TiO2 in P3221, +0.8% uniaxial strain along [1-100] by r2SCAN meta-GGA → volume 19.8 A^3/atom; vs experiment: unstrained TiO2 (P42/mnm): volume = 10.41 Å³/atom (diffraction)